Simulation summary

Sr₂InTaO₆ [I4/m, no. 87] by DFT-PBEsol -> atomic volume 13 Å³ per atom [experiment: volume = 13.68 Å³/atom (diffraction)]
VPtNi [Pmmm, no. 47], -1.5% biaxial strain in the (001) plane by MACE-MPA-0 (machine-learned potential) -> atomic volume 13 Å³ per atom